Simulation summary

Calculations on ordered Rb2Sn1.5Ge0.5SbBi (No. 8) with DFT-r2SCAN yield a bulk modulus of 23 GPa. With PET-MAD-S 1.6 (machine-learned potential), we obtain for KAgPCl6 (No. 5) a formation energy of -0.93 eV per atom. Calculations on ZrSe2 (No. 166) with BEEF-vdW (remark: without LO-TO splitting) yield a highest zone-center phonon of 239 cm⁻¹. Calculations on LiIn2SbTe2 (No. 119) with PET-OMAD-S (machine-learned potential) yield a volume of 33.1 Å³ per atom. Calculations on Cu2In (C2/c) with r2SCAN+rVV10 yield a formation energy of 0.04 eV per atom. Experimentally, Cu2In (η, P63/mmc) has a formation enthalpy of -24 kJ/mol. With DFT-r2SCAN, we obtain for CdEr3N (No. 221) a magnetic moment of 1.81 μB per atom. With r2SCAN+D4, we obtain for SiO2 (C2221) a lowest optical phonon at the zone centre (negative if imaginary) of 54.68 cm⁻¹, a mean electronic relative permittivity of 2.187 and a long-wavelength refractive index (mean over directions) of 1.479. Measurements on SiO2 (amorphous) find an electronic permittivity of 2.13. Measurements on SiO2 (quartz) find a refractive index of 1.544 (at 589 nm, single tabulated index). Calculations on Ti2ZnSn (P4/mmm) (on the lattice of Ti2ZnAl) with DFT (LDA) yield a density of states within about 0.2 eV of the Fermi level of 0.809 states/eV per atom and a mean Fermi velocity of 3.192 10⁵ m/s. With DFT-PBEsol, we obtain for Sn4SSe2Te (C2/m) a volume of 26.7 Å³ per atom. Calculations on ordered CaZn0.5Cd1.5GaAl (No. 5) with DFT-PBEsol yield a bulk modulus of 60 GPa. With DFT-HSE06, we obtain for MgAl2S4 (No. 111) a calculated band gap of 4.06 eV. When MgAl2S4 (Pnma) is measured, the band gap is 4.33 eV (single crystal, 13 K, optical absorption). Calculations on Mg2HgO3 (No. 166) with SevenNet-0 (machine-learned potential) yield an elastic constant C11 of 166.6 GPa, an elastic constant C12 of 73.28 GPa, an elastic constant C13 of 68.49 GPa, an elastic constant C33 of 339.2 GPa and an elastic constant C44 of -3.14 GPa. With rVV10, we obtain for TiPt2S2Se4 (No. 156) ((0001) biaxial strain, ε = -1%) a volume of 21.3 Å³ per atom. With BEEF-vdW, we obtain for VSe2 (No. 186) (at the lattice parameters of VS2) (remark: doubtful: it relaxed to a cell whose proportions differ from the given one's by over 8%) a calculated band gap of 0.00 eV. Calculations on B2 RhAl (Pm-3m) with DFT-r2SCAN yield a lattice constant a of 2.978 Å, a density of 8.169 g/cm³, a mean distance to the nearest neighbour of 2.579 Å and a mean distance from Rh to its 8 nearest neighbours of 2.579 Å. Experimentally, RhAl (Pm-3m) has a = 2.981 Å (B2) and a density of 8.1 g/cm³ (X-ray). Calculations on WCu (No. 123) with DFT-HSE06 (remark: doubtful: it includes the strain energy of another functional's geometry) yield a formation energy of 0.50 eV per atom. Calculations on Pb2CdSn2S5 (No. 166) ((0001) biaxial strain, ε = -0.75%) with WC yield a volume of 24.0 Å³ per atom. With HSE06+BSE, we obtain for K2HSI (No. 11) a binding energy of the lowest direct exciton of 0.878 eV, an energy of the lowest bright exciton of 3.735 eV and a refractive index at 589 nm with excitons of 1.928. With MS-PBEl, we obtain for BaSiF6 (No. 225) a volume of 20.2 Å³ per atom. Experiment gives BaSiF6 (R-3m) a volume of 13.08 Å³/atom (diffraction). With DFT-HSE06, we obtain for HfZr4Zn (No. 123) a density of states within about 0.2 eV of the Fermi level of 1.035 states/eV per atom. Calculations on Nb4B2SnSe (No. 187) (at the lattice parameters of Nb4B2SnS) with DFT-PBEsol yield a density of states within about 0.2 eV of the Fermi level of 0.381 states/eV per atom. With DFT-r2SCAN, we obtain for TaRhNiLi (No. 119) a calculated band gap of 0.00 eV. Calculations on LaHf2Ga2 (No. 139) with DFT (LDA) yield a density of states within about 0.2 eV of the Fermi level of 1.197 states/eV per atom. With r2SCANh, we obtain for NaIn2Cl3 (No. 12) a calculated band gap of 2.20 eV.